First-principles data

Sr2RuFeO6 in Fm-3m by HSE => highest spin magnetic moment among all atomic sites 4.002 μB
ScFe₄Al₈ in #139 by GGA-PBE => highest spin magnetic moment among all atomic sites 1.420 μB [observed: ordered moment = 1.23 μB (single crystal, for Fe, 8 K, single-crystal neutron diffraction)]